Simulation summary

According to PET-MAD-S 1.6 (machine-learned potential), Ag5CuBi2 in Pm (remark: without LO-TO splitting) has a highest phonon wavenumber at q = 0 (without LO–TO splitting) of 138 cm-1. According to PBEsol, RbSb2 in Fd-3m has a mass density of 5.621 g/cc, an average nearest-neighbour interatomic distance of 3.438 Å, a unit-cell edge length a of 9.195 Å and a ⟨dNN⟩ (Rb site, 16-fold coordination) of 3.855 Å. According to PBE, corundum-type Ti2O3 in R-3c (+1.5% uniaxial strain along [0001]) has a volume per atom of 10.6 A^3/atom. Experimentally, unstrained Ti2O3 (R-3c) has a volume of 10.44 Å³/atom (diffraction). According to PET-OMat-S (machine-learned potential), CoRhIr2Cu2 in Pmm2 has a lowest optical-branch frequency at the BZ center (negative for an imaginary mode) of 66.86 cm-1. According to HSE06, GaAlPBi in Pmm2 (remark: doubtful: the step to a band edge, which was taken from another method's bands, may not hold here) has a calculated band-gap energy of 0.00 eV. According to MACE-MPA-0 (machine-learned potential), BiFe2AlO6 in R3 (ε_biax = -1.5% in the (0001) plane) has a total energy per atom referenced to zero strain of 4.846 meV per atom and an avg. in-plane stress (+ = tension) of -4.444 GPa. According to LDA+SOC, TiSSe in P-3m1 (uniaxial [1-100] strain of +2%) has a calculated band-gap energy of 0.00 eV. At the PBE level, Ba2ZrTiO6 in P4/mmm (uniaxial [001] strain of +0.8%) shows a volume per atom of 14.1 A^3/atom.